{"formula": "copper(I) chromite", "sg": "Cmcm, no. 63", "case": "pressurized to 6 GPa", "xc": "DFT (PBEsol)", "V/N [Å^3/atom]": 10.0, "lab value": "CuCrO2 (R-3m) at ambient pressure: volume 10.91 Å³/atom (diffraction)"}
{"formula": "TiSi2C3", "sg": "P3m1, no. 156", "case": "pressurized to 15 GPa", "xc": "PET-OMAD-S+D3(BJ) (machine-learned potential)", "V/N [Å^3/atom]": 10.3}
{"formula": "YNbO4", "sg": "I41/amd", "xc": "PET-MAD-S 1.6+D3(BJ) (machine-learned potential)", "V/N [Å^3/atom]": 14.4, "lab value": "YNbO4 (C2/c): volume 12.22 Å³/atom (diffraction)"}
{"formula": "ScPt2Si2", "sg": "C2/m, no. 12", "xc": "AM05", "V/N [Å^3/atom]": 16.2}
{"formula": "MgSc2O4", "sg": "Cmce", "xc": "SevenNet-0 (machine-learned potential)", "V/N [Å^3/atom]": 11.9}
{"formula": "ZrTi3Si4", "sg": "Pm, no. 6", "xc": "r2SCAN meta-GGA", "V/N [Å^3/atom]": 15.5}
{"formula": "Ga2AlPAs2", "sg": "Cm, no. 8", "xc": "MACE-MPA-0 (machine-learned potential)", "V/N [Å^3/atom]": 22.6}
{"formula": "MgCd2Sn2Se5", "sg": "R3m, no. 160", "xc": "DFT (PBEsol)", "V/N [Å^3/atom]": 23.5}
{"formula": "cadmium silicon diphosphide chalcopyrite", "case": "+1.5% uniaxial strain parallel to [100]", "xc": "DFT-LDA", "V/N [Å^3/atom]": 20.5}
{"formula": "sodium ozonide", "sg": "P21, no. 4", "case": "pressurized to 20 GPa", "xc": "optB88-vdW", "remark": "doubtful: the cell's symmetry or starting geometry may have kept it from a lower structure", "V/N [Å^3/atom]": 9.3, "lab value": "NaO3 (Imm2) at ambient pressure: volume 13.33 Å³/atom (diffraction)"}
{"formula": "RbCdIrI2Br2Cl2", "sg": "P1, no. 1", "xc": "r²SCAN+D3(BJ)-ATM+SOC", "V/N [Å^3/atom]": 33.9}
{"formula": "LaYTl2Te2S2", "sg": "P2/m, no. 10", "xc": "r²SCAN+SOC", "V/N [Å^3/atom]": 32.9}
{"formula": "CuCd2AlS4", "sg": "I-4, no. 82", "xc": "r²SCAN+D4", "V/N [Å^3/atom]": 21.3}
{"formula": "lanthanum lutetium oxide", "sg": "P-6m2, no. 187", "xc": "WC", "V/N [Å^3/atom]": 19.7}
{"formula": "Sn2Si3C4Ge", "sg": "R3m, no. 160", "case": "pressurized to 4.5 GPa", "xc": "HSEsol", "V/N [Å^3/atom]": 13.8}
{"formula": "Rb2CdThSe4", "sg": "P2/m, no. 10", "xc": "r²SCAN+D3(BJ)+SOC", "V/N [Å^3/atom]": 30.9}
{"formula": "PbMg4Te2Se3", "sg": "Cm, no. 8", "xc": "r2SCAN meta-GGA", "V/N [Å^3/atom]": 31.1}
{"formula": "Y4GeO8", "sg": "C2/m", "xc": "r2SCAN meta-GGA", "V/N [Å^3/atom]": 14.0}
{"formula": "CuAl", "sg": "Pm-3m, no. 221", "case": "(001) in-plane biaxial strain of +1.6%", "xc": "DFT (PBEsol)", "V/N [Å^3/atom]": 12.9, "lab value": "unstrained CuAl (C2/m): volume 14.03 Å³/atom (diffraction)"}
{"formula": "Pb3Ge4S3Se4", "sg": "R3m, no. 160", "xc": "r2SCAN meta-GGA", "V/N [Å^3/atom]": 24.8}
{"formula": "carborundum", "sg": "Imm2, no. 44", "case": "pressurized to 8 GPa", "xc": "PET-MAD-S 1.6 (machine-learned potential)", "V/N [Å^3/atom]": 10.8, "lab value": "SiC (R3m) at ambient pressure: volume 10.35 Å³/atom (diffraction)"}
{"formula": "Cd2InBiO6", "sg": "R3, no. 146", "xc": "r2SCAN meta-GGA", "V/N [Å^3/atom]": 13.3}
{"formula": "Sr2Au2PAs", "sg": "P-6m2, no. 187", "xc": "vdW-DF-C09", "V/N [Å^3/atom]": 23.5}
{"formula": "GeSiO4", "sg": "Cmmm, no. 65", "case": "pressurized to 9 GPa", "xc": "DFT (PBEsol)", "V/N [Å^3/atom]": 8.4}
{"formula": "D022 tantalum trialuminide", "case": "(001) in-plane biaxial strain of +1%", "xc": "DFT (PBEsol)", "V/N [Å^3/atom]": 15.8, "lab value": "unstrained TaAl3 (I4/mmm): volume 15.75 Å³/atom (293 K, diffraction)"}
{"formula": "MgZnO2", "sg": "P4/mmm, no. 123", "case": "pressurized to 10 GPa", "xc": "DFT (PBEsol)", "V/N [Å^3/atom]": 9.1}
{"formula": "BeCu2SnSe4", "sg": "I-4", "xc": "DFT-LDA", "V/N [Å^3/atom]": 20.5}
{"formula": "CaCdOS", "sg": "P63mc, no. 186", "xc": "r2SCAN meta-GGA", "V/N [Å^3/atom]": 19.5}
{"formula": "MnNi3S4", "sg": "P-43m, no. 215", "case": "(110) in-plane biaxial strain of -2.25%", "xc": "PET-OMat-S (machine-learned potential)", "V/N [Å^3/atom]": 16.8}
{"formula": "Pb5SSe3Te", "sg": "R3m, no. 160", "xc": "DFT-LDA", "V/N [Å^3/atom]": 27.5}
{"formula": "Ba2GaNbO6", "sg": "Fm-3m", "case": "+3% biaxial strain in the (111) plane", "xc": "r²SCAN+D3(BJ)-ATM", "V/N [Å^3/atom]": 13.6}
{"formula": "ZrPtGe", "sg": "P63mc, no. 186", "xc": "DFT (PBEsol)", "V/N [Å^3/atom]": 17.5, "lab value": "ZrPtGe (Pnma): volume 16.91 Å³/atom (295 K, diffraction)"}